Relaxed structures from a DFT study of K on Nb's site in Nb2O5 (C2/c)

They can include metastable forms and reference structures, such as a clean host or a free molecule. Learned potentials proposed many of the starting structures, and made any amorphous part.

A periodic cell (KNb19O50, charge +1, atomic moments summing to 0.9 μB), relaxed in r2SCAN with forces of up to 0.12 eV/Å left:
70
Lattice="6.3972 -7.3394 0.0298 -7.8231 -2.4465 5.3619 -4.9713 -7.3394 -5.4214" pbc="T T T"
Nb -0.66 -13.668 -4.203
Nb -3.502 -10.978 -4.117
O -5.605 -7.28 -4.061
O -1.687 -10.195 -3.394
O -1.942 -14.925 -3.322
O -4.213 -9.542 -2.883
O 1.231 -11.984 -2.703
O -0.147 -12.335 -2.596
O -7.124 -9.999 -2.634
O -0.729 -7.63 -2.508
O -3.037 -11.92 -2.151
O 3.14 -9.543 -2.071
O -3.293 -6.976 -1.918
O -4.898 -14.947 -1.715
O -5.975 -12.655 -1.389
Nb -1.345 -10.83 -1.357
Nb -7.865 -8.539 -1.422
Nb -4.315 -8.473 -1.387
O -6.112 -7.77 -1.377
Nb -1.528 -6.16 -1.405
Nb 2.156 -11.002 -1.27
Nb 2.044 -5.97 -1.261
O 0.296 -5.333 -1.31
Nb -4.144 -13.043 -1.134
O 0.404 -10.123 -1.15
O -8.818 -11.955 -0.793
O -2.426 -9.401 -0.709
O 3.894 -7.03 -0.668
O -2.513 -4.558 -0.679
O -2.631 -14.379 -0.62
O 1.361 -2.775 -0.283
O -4.928 -10.116 -0.233
O -5.015 -5.21 -0.184
O 1.38 -7.572 -0.116
O -1.499 -12.002 0.039
O -7.658 -14.528 0.103
O -7.784 -9.492 0.124
O -1.463 -2.276 0.082
O -1.443 -7.046 0.206
O -10.245 -10.336 0.499
O 2.434 -5.205 0.638
O -3.981 -2.866 0.605
O -4.064 -12.645 0.73
O -3.984 -7.744 0.674
K -5.13 -15.577 0.851
O -6.788 -11.78 1.238
Nb -8.627 -10.994 1.259
Nb 1.428 -8.704 1.303
Nb -2.203 -8.605 1.315
Nb -8.478 -6.211 1.339
Nb -2.059 -3.774 1.321
Nb -5.123 -10.908 1.415
O -0.383 -9.3 1.401
O -6.729 -6.939 1.357
Nb -4.958 -6.145 1.37
O -0.297 -4.461 1.418
O -3.2 -10.149 2.018
O -3.119 -5.271 1.986
O -9.497 -7.55 2.117
O -5.774 -9.497 2.54
O -5.661 -4.638 2.482
O 0.577 -7.062 2.591
O -2.184 -7.613 2.844
O -8.445 -5.054 2.779
O -4.657 -2.119 3.304
O -4.644 -6.992 3.397
Nb -2.811 -10.998 3.984
Nb -2.823 -6.105 4.047
Nb -5.702 -3.623 4.045
O -1.075 -10.186 4.099

A periodic cell (KNb19O50, charge -2), relaxed in r2SCAN with forces of up to 0.54 eV/Å left:
70
Lattice="6.3972 -7.3394 0.0298 -7.8231 -2.4465 5.3619 -4.9713 -7.3394 -5.4214" pbc="T T T"
Nb -3.516 -11.049 -4.121
Nb -0.662 -13.585 -4.008
O -5.567 -7.174 -4.024
O -1.692 -10.225 -3.412
O -1.832 -15.064 -3.297
O 2.016 -11.795 -2.909
O -4.229 -9.519 -2.938
O -7.066 -10.088 -2.535
O -0.689 -7.664 -2.512
O -0.675 -12.54 -2.424
O -3.205 -11.807 -2.083
O 3.25 -9.418 -1.991
O -3.224 -7.005 -1.903
O -5.967 -12.397 -1.508
Nb -3.999 -13.322 -1.369
Nb -1.265 -10.978 -1.382
Nb 2.217 -11.002 -1.38
Nb -7.749 -8.598 -1.4
Nb -4.204 -8.537 -1.397
Nb -1.489 -6.138 -1.421
O 0.427 -10.165 -1.265
O -6.021 -7.811 -1.316
Nb 2.101 -6.081 -1.299
O 0.351 -5.39 -1.332
O -8.741 -11.978 -0.822
O -2.409 -9.442 -0.72
O -2.431 -4.537 -0.673
O -2.527 -14.4 -0.637
O -5.89 -13.59 -0.581
O 3.908 -7.024 -0.64
O 1.426 -2.831 -0.29
O -4.907 -10.067 -0.17
O -4.945 -5.191 -0.228
O 1.416 -7.651 -0.143
O -7.986 -14.506 0.187
O -1.402 -11.96 0.153
O -7.754 -9.526 0.158
O -1.376 -7.072 0.174
O -1.405 -2.224 0.179
O -10.192 -10.412 0.515
K -11.456 -8.344 0.614
O -3.892 -12.611 0.698
O -3.92 -7.724 0.695
O 2.333 -5.317 0.718
O -3.918 -2.808 0.76
O -6.715 -11.773 1.258
Nb -8.579 -11.062 1.286
Nb -2.117 -8.643 1.282
O -6.721 -6.896 1.318
Nb -4.954 -6.169 1.305
Nb -2.128 -3.773 1.331
Nb -4.976 -11.053 1.372
O -0.342 -9.372 1.4
Nb 1.45 -8.637 1.39
Nb -8.509 -6.136 1.404
O -0.341 -4.443 1.369
O -3.122 -10.13 2.034
O -3.11 -5.31 1.98
O -9.408 -7.62 2.076
O -5.694 -9.549 2.529
O -5.606 -4.658 2.473
O 0.682 -7.1 2.653
O -2.066 -7.628 2.834
O -8.425 -5.088 2.895
O -4.615 -7.04 3.376
O -4.651 -2.111 3.416
Nb -2.833 -6.207 4.026
Nb -5.644 -3.666 4.049
Nb -2.809 -10.937 4.098
O -1.005 -10.195 4.106

A periodic cell (KNb19O50, charge +2, atomic moments summing to 1.7 μB), relaxed in r2SCAN with forces of up to 0.14 eV/Å left:
70
Lattice="6.3972 -7.3394 0.0298 -7.8231 -2.4465 5.3619 -4.9713 -7.3394 -5.4214" pbc="T T T"
Nb -0.687 -13.753 -4.34
Nb -3.471 -10.975 -4.117
O -5.612 -7.282 -4.026
O -1.642 -10.233 -3.384
O -1.947 -14.913 -3.307
O -4.185 -9.531 -2.885
O 1.199 -12.066 -2.721
O -0.09 -12.326 -2.612
O -7.108 -9.998 -2.614
O -0.744 -7.647 -2.485
O -3.027 -11.905 -2.138
O 3.128 -9.561 -2.083
O -3.316 -6.952 -1.913
O -4.909 -14.943 -1.727
O -5.981 -12.649 -1.37
Nb -7.865 -8.553 -1.427
Nb -4.346 -8.456 -1.399
O -6.129 -7.738 -1.378
Nb -1.553 -6.168 -1.397
Nb -1.388 -10.789 -1.329
Nb 2.015 -5.947 -1.294
O 0.274 -5.325 -1.327
O 0.409 -10.129 -1.195
Nb -4.142 -13.035 -1.132
Nb 2.176 -10.904 -1.124
O -8.815 -11.953 -0.796
O -2.449 -9.378 -0.688
O 3.895 -7.07 -0.727
O -2.507 -4.547 -0.661
O -2.644 -14.378 -0.62
O 1.362 -2.791 -0.295
O -4.948 -10.093 -0.241
O -5 -5.213 -0.22
O 1.383 -7.566 -0.119
O -1.476 -12 0.029
O -7.679 -14.535 0.125
O -7.787 -9.487 0.136
O -1.468 -2.282 0.081
O -1.452 -7.037 0.22
O -10.241 -10.374 0.522
O 2.428 -5.219 0.626
O -4.046 -12.628 0.723
O -3.992 -7.734 0.676
O -3.98 -2.833 0.658
K -11.515 -8.272 0.791
O -6.78 -11.809 1.244
Nb -8.607 -10.991 1.272
Nb -2.232 -8.587 1.333
Nb 1.39 -8.643 1.335
Nb -8.477 -6.256 1.306
Nb -2.015 -3.778 1.339
Nb -5.126 -10.901 1.399
O -0.399 -9.283 1.389
O -6.716 -6.94 1.35
Nb -4.953 -6.122 1.365
O -0.266 -4.464 1.445
O -3.202 -10.16 2.014
O -3.105 -5.266 1.987
O -9.492 -7.567 2.11
O -5.789 -9.504 2.53
O -5.651 -4.622 2.466
O 0.557 -7.028 2.583
O -8.429 -5.083 2.76
O -2.193 -7.621 2.876
O -4.667 -2.108 3.325
O -4.651 -6.984 3.387
Nb -2.757 -11.053 3.939
O -1.06 -10.193 4.103
Nb -2.816 -6.102 4.063
Nb -5.683 -3.638 4.054

A periodic cell (KNb47O120, charge -4), relaxed in r2SCAN:
168
Lattice="-12.7944 0 -0.0595 -3.5454 7.3394 -10.813 -3.5454 -7.3394 -10.813" pbc="T T T"
O -8.013 0.003 -20.868
O -10.395 -0.34 -19.603
O -12.879 0.241 -19.122
O -15.661 -0.286 -18.736
O -11.758 -2.097 -18.271
O -18.13 0.334 -17.963
O -8.154 -0.444 -17.656
Nb -9.948 -1.158 -17.641
Nb -12.797 1.233 -17.588
Nb -16.382 1.287 -17.575
Nb -6.37 -1.195 -17.53
O -14.548 1.974 -17.514
O -17.352 -2.11 -16.923
O -10.953 0.36 -16.948
O -17.347 2.857 -16.914
O -7.104 -2.733 -16.415
O -13.45 -0.291 -16.395
O -7.06 2.163 -16.412
O -9.937 -2.17 -16.109
O -9.91 2.687 -16.084
O -16.302 0.291 -16.001
O -12.446 -2.835 -15.592
O -12.432 2.078 -15.553
O -6.079 -0.385 -15.451
O -8.851 -4.443 -14.913
Nb -10.64 -3.703 -14.917
Nb -7.073 -3.711 -14.866
O -15.263 -2.011 -14.921
Nb -13.469 -1.32 -14.86
Nb -17.031 -1.239 -14.915
O -8.837 0.458 -14.901
Nb -10.644 1.168 -14.905
Nb -7.067 1.204 -14.859
O -15.273 2.923 -14.86
Nb -13.483 3.619 -14.896
Nb -17.054 3.704 -14.825
O -11.655 -0.356 -14.28
O -11.616 4.476 -14.266
O -5.287 -2.798 -14.207
O -5.26 2.104 -14.173
O -14.084 -4.516 -13.917
O -7.821 -2.157 -13.736
O -14.213 0.271 -13.731
O -7.77 2.761 -13.714
O -14.097 5.124 -13.738
O -17.065 -5.133 -13.414
O -10.612 -2.733 -13.385
O -17.043 -0.287 -13.353
O -10.596 2.135 -13.361
O -17.051 4.693 -13.314
O -6.821 -4.497 -12.853
O -13.114 -2.031 -12.923
O -13.132 2.76 -12.863
O -6.785 0.365 -12.82
O -6.763 5.326 -12.768
Nb -7.903 -6.013 -12.26
O -16.016 -2.796 -12.251
Nb -11.41 -6.093 -12.195
O -9.672 -5.269 -12.223
Nb -14.309 -3.813 -12.164
Nb -4.948 -3.579 -12.182
Nb -11.444 -1.231 -12.194
Nb -7.848 -1.17 -12.196
O -9.607 -0.467 -12.227
Nb -4.965 1.249 -12.157
Nb -14.182 1.255 -12.202
O -15.977 1.984 -12.186
Nb -11.318 3.667 -12.192
Nb -7.75 3.757 -12.172
O -9.543 4.434 -12.186
Nb -14.15 6.171 -12.189
Nb -4.939 6.306 -11.978
O -12.306 5.18 -11.634
O -15.041 -5.25 -11.504
O -12.405 -4.549 -11.518
O -6.015 -2.075 -11.519
O -12.394 0.366 -11.525
O -6.018 2.767 -11.506
O -14.925 4.556 -11.09
O -8.6 7.092 -11.055
O -8.537 -2.714 -11.017
O -14.892 -0.277 -11.006
O -8.523 2.166 -11.033
O -11.313 -7.048 -10.657
O -4.984 -4.605 -10.662
O -11.351 -2.161 -10.654
O -4.97 4.992 -10.704
O -4.974 0.284 -10.612
O -11.331 2.699 -10.636
O -13.713 6.741 -10.335
O -7.587 -5.252 -10.194
O -13.923 -2.844 -10.192
O -7.501 -0.367 -10.146
O -13.874 2.094 -10.15
O -7.497 4.538 -10.134
Nb -5.808 -6.16 -9.596
O -10.326 -4.432 -9.48
Nb -12.153 -3.758 -9.473
Nb -8.569 -3.701 -9.476
O -3.916 -1.958 -9.488
Nb -14.905 -1.298 -9.491
Nb -5.714 -1.28 -9.482
O -10.296 0.438 -9.485
Nb -12.08 1.178 -9.492
Nb -8.522 1.187 -9.504
Nb -14.901 3.65 -9.516
Nb -5.681 3.602 -9.471
O -10.312 5.315 -9.531
Nb -12.123 6.099 -9.479
Nb -8.571 6.091 -9.526
K -15.215 -6.337 -9.416
O -3.885 2.89 -9.408
O -6.709 -2.833 -8.836
O -13.105 -0.355 -8.846
O -6.709 2.058 -8.826
O -13.083 4.491 -8.827
O -12.983 -5.217 -8.692
O -9.226 2.735 -8.364
O -2.922 -4.265 -8.333
O -9.229 -2.167 -8.312
O -2.836 0.278 -8.291
O -2.768 5.233 -8.322
O -5.595 -5.22 -7.986
O -12.084 -2.682 -7.972
O -5.673 4.62 -7.958
O -5.683 -0.295 -7.943
O -12.068 2.142 -7.939
O -8.201 -4.582 -7.48
O -14.578 -1.998 -7.437
O -8.196 0.355 -7.448
O -14.598 2.805 -7.449
Nb -6.347 -3.706 -6.833
Nb -12.766 -1.187 -6.786
Nb -9.187 -1.197 -6.754
O -10.977 -0.459 -6.776
Nb -6.396 1.246 -6.78
Nb -2.818 1.252 -6.754
O -4.606 1.974 -6.768
Nb -12.792 3.704 -6.797
Nb -9.219 3.711 -6.817
O -11.003 4.432 -6.799
Nb -2.805 -3.595 -6.734
O -4.641 -2.878 -6.693
O -7.405 2.801 -6.156
O -7.406 -2.134 -6.141
O -13.796 0.375 -6.131
O -9.914 2.116 -5.725
O -9.945 -2.744 -5.631
O -3.504 -0.281 -5.574
O -6.37 0.254 -5.257
O -12.773 2.721 -5.261
O -12.767 -2.138 -5.225
O -8.887 -0.369 -4.747
O -2.508 2.093 -4.713
O -2.493 -2.761 -4.602
Nb -7.118 -1.294 -4.084
O -11.708 0.472 -4.107
Nb -13.501 1.164 -4.099
Nb -9.935 1.251 -4.115
O -5.303 -1.984 -4.036
Nb -3.534 -1.237 -4.007
O -8.08 2.071 -3.477
O -1.737 -0.323 -3.308
O -4.35 0.339 -2.979
O -7.107 -0.298 -2.55
O -9.614 0.373 -2.101
O -12.374 -0.469 -1.516
O -2.649 0.431 -0.834

A periodic cell (KNb47O120, charge -2), relaxed in r2SCAN:
168
Lattice="-12.7944 0 -0.0595 -3.5454 7.3394 -10.813 -3.5454 -7.3394 -10.813" pbc="T T T"
O -7.686 0.185 -20.194
O -10.34 -0.374 -19.593
O -12.841 0.281 -19.161
O -15.645 -0.303 -18.762
O -11.787 -2.107 -18.274
O -18.162 0.369 -18.18
Nb -16.415 1.269 -17.667
Nb -9.967 -1.15 -17.628
Nb -6.38 -1.129 -17.638
Nb -12.809 1.304 -17.641
O -14.579 1.983 -17.575
O -8.193 -0.457 -17.536
O -17.388 -2.084 -16.983
O -10.988 0.37 -16.958
O -17.376 2.837 -16.942
O -13.501 -0.279 -16.499
O -7.099 -2.717 -16.434
O -7.106 2.176 -16.4
O -9.996 -2.178 -16.09
O -16.346 0.294 -16.078
O -9.943 2.723 -16.048
O -12.494 -2.814 -15.581
O -12.472 2.072 -15.576
O -6.086 -0.368 -15.528
Nb -13.503 -1.251 -14.97
Nb -17.057 -1.22 -14.954
O -8.872 -4.413 -14.899
Nb -10.65 -3.692 -14.917
Nb -7.073 -3.671 -14.9
O -15.285 -1.995 -14.949
O -8.879 0.448 -14.894
Nb -10.666 1.188 -14.938
Nb -7.099 1.18 -14.881
O -15.275 2.893 -14.902
Nb -17.057 3.633 -14.905
Nb -13.497 3.63 -14.915
O -11.691 -0.366 -14.274
O -11.638 4.484 -14.273
O -5.298 -2.784 -14.221
O -5.275 2.082 -14.199
O -14.219 0.271 -13.767
O -14.145 5.129 -13.755
O -14.262 -4.603 -13.72
O -7.828 -2.143 -13.739
O -7.79 2.719 -13.704
O -17.14 -5.128 -13.463
O -10.648 -2.703 -13.381
O -17.047 -0.28 -13.388
O -10.638 2.12 -13.369
O -17.031 4.627 -13.37
O -13.176 -2.044 -12.967
O -13.157 2.762 -12.879
O -6.801 -4.502 -12.824
O -6.768 0.353 -12.831
O -6.766 5.272 -12.82
O -14.835 -5.162 -12.496
Nb -11.403 -6.075 -12.207
Nb -7.833 -6.051 -12.188
O -9.618 -5.333 -12.238
Nb -4.98 -3.643 -12.182
O -15.998 -2.813 -12.193
Nb -7.783 -1.192 -12.187
Nb -11.322 -1.137 -12.239
O -9.559 -0.417 -12.176
Nb -14.174 1.244 -12.224
Nb -4.964 1.262 -12.172
O -15.971 1.961 -12.198
Nb -11.331 3.665 -12.209
Nb -7.775 3.725 -12.177
O -9.56 4.426 -12.21
Nb -14.174 6.13 -12.176
Nb -4.955 6.175 -12.148
Nb -14.173 -3.364 -12.041
O -12.384 0.365 -11.57
O -12.33 5.178 -11.642
O -12.458 -4.539 -11.495
O -6.002 -2.104 -11.514
O -5.994 2.794 -11.513
O -14.928 4.515 -11.117
O -8.532 -2.7 -11.036
O -14.865 -0.334 -11.04
O -8.523 2.17 -11.018
O -8.531 7.075 -11.047
O -11.334 -7.048 -10.681
O -4.868 -4.675 -10.676
O -11.433 -2.158 -10.74
O -11.346 2.697 -10.65
O -4.971 5.133 -10.654
O -4.959 0.27 -10.637
O -13.757 6.735 -10.315
O -7.529 -5.227 -10.208
O -13.887 2.056 -10.163
K -15.003 -5.873 -10.106
O -13.983 -2.897 -10.137
O -7.479 -0.354 -10.139
O -7.495 4.531 -10.145
O -10.306 5.332 -9.559
Nb -5.634 -6.232 -9.487
O -10.262 -4.439 -9.498
Nb -12.038 -3.741 -9.469
Nb -8.476 -3.72 -9.508
O -3.91 -1.971 -9.455
Nb -5.695 -1.246 -9.468
O -10.3 0.432 -9.497
Nb -12.079 1.195 -9.491
Nb -8.525 1.181 -9.491
O -3.916 2.89 -9.454
Nb -14.922 3.618 -9.535
Nb -5.7 3.629 -9.467
Nb -12.144 6.085 -9.505
Nb -8.563 6.084 -9.505
Nb -14.949 -1.186 -9.419
O -13.105 -0.356 -8.854
O -13.098 4.469 -8.852
O -6.707 -2.794 -8.829
O -6.72 2.083 -8.818
O -12.949 -5.185 -8.748
O -9.25 -2.138 -8.376
O -2.995 -4.427 -8.299
O -2.871 0.318 -8.308
O -9.253 2.694 -8.315
O -2.805 5.157 -8.331
O -12.036 -2.649 -7.984
O -5.687 -5.151 -7.924
O -5.666 -0.27 -7.932
O -12.072 2.144 -7.943
O -5.683 4.617 -7.939
O -8.237 -4.508 -7.475
O -14.573 -2.038 -7.473
O -14.61 2.793 -7.465
O -8.193 0.353 -7.448
Nb -6.333 -3.673 -6.812
Nb -2.824 -3.625 -6.77
Nb -12.76 -1.184 -6.796
Nb -9.197 -1.231 -6.812
O -10.979 -0.445 -6.752
Nb -6.428 1.254 -6.771
O -4.632 2.002 -6.769
Nb -12.816 3.733 -6.821
Nb -9.244 3.715 -6.797
O -11.025 4.442 -6.815
O -4.634 -2.837 -6.685
Nb -2.857 1.298 -6.723
O -13.816 0.371 -6.152
O -7.424 -2.094 -6.136
O -7.444 2.794 -6.125
O -9.954 -2.747 -5.657
O -3.536 -0.277 -5.61
O -9.966 2.187 -5.588
O -12.773 -2.162 -5.257
O -12.801 2.729 -5.289
O -6.389 0.266 -5.246
O -8.905 -0.383 -4.761
O -2.544 2.091 -4.747
O -2.498 -2.774 -4.63
Nb -13.501 1.172 -4.155
Nb -7.089 -1.314 -4.087
Nb -3.525 -1.248 -4.053
O -11.719 0.468 -4.06
Nb -9.896 1.122 -4.113
O -5.302 -2 -4.035
O -1.72 -0.35 -3.384
O -8.166 2.112 -3.443
O -4.246 0.302 -2.918
O -7.113 -0.275 -2.582
O -9.599 0.333 -2.089
O -12.41 -0.455 -1.383
O -2.467 0.364 -0.712

A periodic cell (KNb47O120), relaxed in r2SCAN with forces of up to 0.21 eV/Å left:
168
Lattice="-12.7944 0 -0.0595 -3.5454 7.3394 -10.813 -3.5454 -7.3394 -10.813" pbc="T T T"
O -7.651 0.203 -20.2
O -10.322 -0.376 -19.6
O -12.822 0.301 -19.191
O -15.642 -0.304 -18.77
O -11.791 -2.097 -18.286
O -18.154 0.363 -18.178
Nb -16.402 1.257 -17.665
Nb -12.8 1.322 -17.671
Nb -9.958 -1.141 -17.643
Nb -6.367 -1.127 -17.635
O -14.575 1.989 -17.606
O -8.187 -0.461 -17.534
O -17.38 -2.086 -16.974
O -10.994 0.371 -16.973
O -17.372 2.83 -16.963
O -13.526 -0.278 -16.562
O -7.082 -2.731 -16.42
O -7.101 2.171 -16.407
O -9.997 -2.171 -16.089
O -16.337 0.29 -16.076
O -9.946 2.73 -16.066
O -12.507 -2.789 -15.581
O -12.474 2.066 -15.594
O -6.078 -0.381 -15.518
Nb -13.493 -1.192 -15.016
Nb -10.655 1.203 -14.958
O -8.862 -4.399 -14.87
Nb -10.635 -3.659 -14.932
Nb -7.048 -3.676 -14.89
O -15.263 -1.978 -14.934
Nb -17.043 -1.227 -14.947
O -8.874 0.448 -14.899
Nb -7.092 1.177 -14.887
O -15.277 2.885 -14.923
Nb -17.059 3.627 -14.919
Nb -13.504 3.617 -14.929
O -11.693 -0.361 -14.279
O -11.632 4.479 -14.293
O -5.239 -2.841 -14.202
O -5.269 2.08 -14.206
O -14.213 0.299 -13.787
O -14.139 5.125 -13.775
O -14.421 -4.635 -13.677
O -7.762 -2.173 -13.698
O -7.783 2.717 -13.71
O -16.703 -5.152 -13.369
O -10.67 -2.671 -13.398
O -17.049 -0.294 -13.377
O -10.638 2.119 -13.379
O -17.031 4.629 -13.391
O -6.639 -4.6 -12.861
O -13.198 -1.997 -12.946
O -13.153 2.768 -12.889
O -15.419 -5.352 -12.841
O -6.759 0.361 -12.829
O -6.761 5.278 -12.845
O -9.628 -5.34 -12.267
Nb -11.401 -6.125 -12.25
Nb -7.845 -6.093 -12.176
O -15.971 -2.886 -12.204
Nb -7.781 -1.157 -12.174
Nb -11.292 -1.094 -12.242
O -9.537 -0.374 -12.176
Nb -14.174 1.254 -12.23
Nb -4.956 1.268 -12.168
O -15.968 1.971 -12.202
Nb -11.324 3.655 -12.21
Nb -7.771 3.721 -12.185
O -9.556 4.426 -12.227
Nb -14.17 6.095 -12.177
Nb -5.035 -3.595 -12.149
Nb -14.14 -3.305 -12.103
Nb -4.949 6.153 -12.139
O -12.326 5.177 -11.653
O -12.382 0.371 -11.581
O -12.626 -4.604 -11.54
O -5.974 -2.079 -11.486
O -5.991 2.796 -11.515
O -8.509 -2.691 -11.053
O -14.869 -0.339 -11.065
O -14.926 4.494 -11.114
O -8.524 7.071 -11.065
O -8.525 2.177 -11.023
O -11.446 -2.187 -10.796
O -11.348 -7.043 -10.698
O -4.864 -4.671 -10.682
O -4.958 0.288 -10.622
O -11.344 2.7 -10.647
O -4.962 5.119 -10.644
O -13.761 6.728 -10.312
K -14.988 -5.843 -10.197
O -7.521 -5.214 -10.234
O -13.998 -2.903 -10.182
O -13.885 2.045 -10.161
O -7.475 -0.349 -10.138
O -7.493 4.535 -10.15
O -10.272 -4.451 -9.584
Nb -12.057 -3.805 -9.555
O -10.303 5.342 -9.571
Nb -5.613 -6.248 -9.503
Nb -8.477 -3.717 -9.529
O -3.915 -1.966 -9.466
O -10.306 0.433 -9.513
Nb -12.086 1.203 -9.484
Nb -8.539 1.196 -9.493
Nb -14.925 3.609 -9.524
Nb -5.696 3.618 -9.461
Nb -12.159 6.076 -9.505
Nb -8.563 6.072 -9.502
Nb -14.955 -1.189 -9.443
Nb -5.695 -1.211 -9.436
O -3.916 2.873 -9.433
O -13.101 -0.377 -8.876
O -12.952 -5.21 -8.775
O -6.711 -2.775 -8.834
O -6.728 2.081 -8.814
O -13.096 4.46 -8.847
O -9.268 -2.141 -8.408
O -2.984 -4.461 -8.32
O -2.877 0.318 -8.315
O -9.253 2.699 -8.31
O -2.8 5.146 -8.321
O -12.003 -2.717 -8.039
O -5.688 -5.148 -7.937
O -5.645 -0.261 -7.891
O -12.074 2.133 -7.927
O -5.688 4.612 -7.935
O -8.241 -4.487 -7.503
O -14.57 -2.058 -7.51
O -8.194 0.348 -7.45
O -14.609 2.779 -7.459
Nb -12.71 -1.307 -6.897
Nb -6.316 -3.679 -6.843
Nb -2.822 -3.651 -6.796
Nb -9.196 -1.256 -6.836
O -10.98 -0.469 -6.799
Nb -6.469 1.261 -6.764
Nb -2.922 1.314 -6.753
O -4.66 2.033 -6.769
Nb -12.817 3.732 -6.815
Nb -9.256 3.734 -6.797
O -11.032 4.453 -6.824
O -4.624 -2.837 -6.708
O -13.766 0.344 -6.199
O -7.421 -2.081 -6.136
O -7.46 2.807 -6.107
O -9.948 -2.757 -5.676
O -3.492 -0.247 -5.597
O -9.975 2.183 -5.602
O -12.765 -2.177 -5.293
O -12.786 2.745 -5.266
O -6.405 0.285 -5.233
O -8.921 -0.383 -4.778
O -2.484 2.083 -4.736
O -2.488 -2.759 -4.65
Nb -13.496 1.029 -4.407
O -5.303 -1.994 -4.06
Nb -7.097 -1.343 -4.124
Nb -3.526 -1.264 -4.053
O -11.729 0.466 -4.116
Nb -9.866 1.122 -4.132
O -1.698 -0.307 -3.376
O -8.25 2.165 -3.429
O -4.248 0.293 -2.92
O -7.171 -0.273 -2.605
O -9.679 0.364 -2.079
O -12.408 -0.491 -1.369
O -2.458 0.349 -0.705
